DFT results

At the GGA-PBEsol level, SiGe (Cm, monoclinic) ((010) biaxial strain, ε = -3%) (remark: doubtful) shows an energy relative to the unstrained cell of 22.68 meV/atom. According to PW91, bismuth tantalate (I4₁/a, tetragonal) has a volume of 14.0 Å³/atom. In experiments on BiTaO4 (Pnna), the volume is 13.72 Å³/atom (diffraction). According to PET-OMat-S (machine-learned potential), MnP-type iron arsenide ((001) biaxial strain, ε = +1.5%) has an energy relative to the unstrained cell of 4.743 meV/atom and a mean in-plane stress, positive in tension of 3.504 GPa. At the GGA-PBE level, MgAl₃B₈ (Pmmm, orthorhombic) ((001) biaxial strain, ε = +3.6%) shows a density of states within about 0.4 eV of the Fermi level of 0.127 states/eV per atom, an energy relative to the unstrained cell of 29.97 meV/atom and a mean in-plane stress, positive in tension of 14.12 GPa.